- In2AlAsSb2 [P3m1], +3% biaxial strain in the (0001) plane: PBEsol volume 32.0 Å³/atom
- WMoSSe3 [P3m1, trigonal], -0.8% uniaxial strain along [11-20]: MACE-MPA-0+D3(BJ) (machine-learned potential) volume 19.6 Å³/atom
- BaSrTi2O6 [Amm2, orthorhombic], +1.5% uniaxial strain along [001]: rigid-ion Morse (force field) (remark: doubtful) volume 12.5 Å³/atom
- CuInSe2 [P3m1, trigonal], +2% biaxial strain in the (0001) plane: PBEsol volume 24.7 Å³/atom; vs expt.: unstrained CuInSe2 (I-42d): volume 24.29 Å³/atom (diffraction)
- Sr3ZrHfTiO9 [Amm2, orthorhombic], at 20 GPa: LDA volume 11.8 Å³/atom
- ordered Ge0.5Si0.5O2 [P21, monoclinic]: PET-OMat-S (machine-learned potential) volume 15.4 Å³/atom
- WSeTe [P-6m2, hexagonal]: rev-vdW-DF2 volume 22.9 Å³/atom
- CsBiF4 [R-3m, rhombohedral]: PBEsol volume 19.5 Å³/atom
- Fe2CoPdNi4 [C2/m], -1.5% uniaxial strain along [010]: EAM (force field) volume 11.7 Å³/atom
- HgCd3S3Te [Cm, monoclinic]: PBEsol volume 26.9 Å³/atom
- HfZrS4 [P-4m2]: vdW-DF-C09 volume 20.1 Å³/atom
- ordered Sn0.5Si2.5C [Cm, monoclinic], +3% biaxial strain in the (001) plane: GFN1-xTB (tight binding) volume 17.7 Å³/atom
- PbSiP2 [R3m, rhombohedral], -1.6% biaxial strain in the (0001) plane: PET-MAD-S 1.6+D3(BJ) (machine-learned potential) volume 25.8 Å³/atom
- CsBe2BO3F2 [R32, rhombohedral], at 5 GPa: PBEsol volume 12.1 Å³/atom; vs expt.: CsBe2BO3F2 (R32) at ambient pressure: volume 13.58 Å³/atom (293 K, diffraction)
- hexagonal CdTe: Stillinger-Weber (force field) volume 34.0 Å³/atom; vs expt.: CdTe (F-43m): volume 34.01 Å³/atom (diffraction)
- PtSn3P2 [P1, triclinic]: PBEsol volume 22.5 Å³/atom
- Ba2TiMoO6 [P4/mmm], -1.2% uniaxial strain along [110]: PET-MAD-S 1.6 (machine-learned potential) volume 12.9 Å³/atom
- BiTe [Fm-3m, cubic]: LDA volume 32.4 Å³/atom; vs expt.: volume 33.85 Å³/atom (diffraction)
- CaGe2 [I4/mmm, tetragonal]: LDA volume 20.8 Å³/atom
- CoAl5 [R-3c, rhombohedral]: LDA volume 13.8 Å³/atom
- CuAl3 [C2/m, monoclinic], +1.2% uniaxial strain along [100]: r²SCAN volume 14.7 Å³/atom
- Li2NbAsO6 [R3, rhombohedral], +1.5% uniaxial strain along [0001]: PBEsol volume 10.4 Å³/atom
- LiAu2Sb2 [I4/mmm, tetragonal], at 1 GPa: PBE volume 25.1 Å³/atom
- HfSi5N8 [I-4, tetragonal]: PET-OMat-S (machine-learned potential) volume 10.7 Å³/atom